Simulation summary

Q: What does GGA-PBEsol give for potassium lead tribromide (KPbBr3) (R-3c, no. 167)?
A: The volume is 37 Å³ per atom.

Task: estimate the GGA-PBEsol result for Ti3Co2PtSi3 (Cm, no. 8) (uniaxially strained by +3% along [001]).
Answer: volume 15 Å³ per atom

Task: estimate the GGA-PBEsol result for La4Ag3Au (P4/mmm, no. 123) (under 1 GPa pressure).
Answer: volume 26 Å³ per atom

Task: estimate the r²SCAN result for Y2SO6 (I-42m, no. 121).
Answer: volume 13 Å³ per atom

Q: What does PET-OMat-S (machine-learned potential) give for ScPt5Sb (P4/mmm, no. 123) (under 1.5 GPa pressure)?
A: The volume is 18 Å³ per atom.

Q: What does MACE-MPA-0 (machine-learned potential) give for Ni3AgSn3 (Cm, no. 8)?
A: The volume is 18 Å³ per atom.

Q: What does GGA-PBEsol give for CuBeSe2 (I-42d, no. 122) (uniaxially strained by -1% along [110])?
A: The volume is 18 Å³ per atom.

Q: What does GGA-PBEsol give for PtGe6S2Se5 (C2/m, no. 12)?
A: The volume is 21 Å³ per atom.

Task: estimate the r²SCAN result for CsKGe2Sb2 (P3m1).
Answer: volume 34 Å³ per atom

Q: What does GFN1-xTB (tight binding) give for Ge2Si2C (Imm2) (-2.4% biaxial strain in the (100) plane)?
A: The volume is 18 Å³ per atom.

Q: What does rSCAN give for BeHg3S4 (P-43m, no. 215)?
A: The volume is 23 Å³ per atom.

Task: estimate the GGA-PBEsol result for Sc4GeTe3 (Cmmm, no. 65) (ordered variant in P2/m).
Answer: volume 24 Å³ per atom

Task: estimate the GGA-PBEsol result for TaTiAl10 (R-3, no. 148).
Answer: volume 16 Å³ per atom

Q: What does PET-OMAD-S (machine-learned potential) give for GeSb2S2Te2 (Imm2, no. 44)?
A: The volume is 27 Å³ per atom.

Q: What does SOGGA give for Pb3SnS4 (P-1, no. 2) (C2/m atomic arrangement with 42% mixed pairs)?
A: The volume is 25 Å³ per atom.

Task: estimate the PET-OMat-S (machine-learned potential) result for Au4AgCuAl2 (R-3m, no. 166).
Answer: volume 16 Å³ per atom

Task: estimate the r²SCAN result for Mo4W5 (P-3m1, no. 164).
Answer: volume 16 Å³ per atom

Q: What does GGA-PBEsol give for Rb2CuVCl6 (P-3m1, no. 164)?
A: The volume is 24 Å³ per atom.

Q: What does r²SCAN give for Zr3PO (R-3, no. 148) (R-3 atomic arrangement with 25% mixed pairs)?
A: The volume is 17 Å³ per atom.

Q: What does EAM (force field) give for Pt5Cu3 (P4/mmm, no. 123)?
A: The volume is 13 Å³ per atom.

Q: What does SOGGA give for Cd3Hg2Se3Te2 (R3m) (at 4 GPa)?
A: The volume is 23 Å³ per atom.

Task: estimate the HISS result for phi-AgIn2 (I4/mcm) (-0.75% uniaxial strain along [001]).
Answer: volume 22 Å³ per atom
In the lab, unstrained AgIn2 (I4/mcm) shows a volume of 22.17 Å³/atom (diffraction).

Task: estimate the GGA-PBEsol result for SrCaAu2Ga2 (P-3m1) (-1% uniaxial strain along [0001]).
Answer: volume 22 Å³ per atom

Task: estimate the MACE-MPA-0+D3(BJ) (machine-learned potential) result for ordered In0.875Ga0.125P0.625Sb0.375 (R3m, no. 160) ((0001)-plane biaxial strain: -0.75%).
Answer: volume 28 Å³ per atom

Task: estimate the SG4 result for hafnium tritelluride (HfTe3) (P4/nmm, no. 129).
Answer: volume 27 Å³ per atom

Task: estimate the rVV10 result for C4H9NO4Se (Pc) (at 4.5 GPa).
Answer: volume 8 Å³ per atom

Task: estimate the r²SCAN result for Ag2F3 (R-3c) (started as R-3).
Answer: volume 14 Å³ per atom

Q: What does r²SCAN give for ordered Hf0.5Ti1.5CN (Pmmm, no. 47) ((001)-plane biaxial strain: -0.5%)?
A: The volume is 10 Å³ per atom.

Task: estimate the PET-MAD-S 1.6 (machine-learned potential) result for NbRu4Al3 (I4/mmm, no. 139).
Answer: volume 14 Å³ per atom

Task: estimate the LDA result for MgCeNi2P2 (P-3m1, no. 164).
Answer: volume 15 Å³ per atom

Q: What does r²SCAN give for LaRu2FeO6 (R3, no. 146) ((0001)-plane biaxial strain: -2.4%)?
A: The volume is 12 Å³ per atom.

Task: estimate the GGA-PBEsol result for TaNb3C4 (P21/m) (at 3 GPa).
Answer: volume 11 Å³ per atom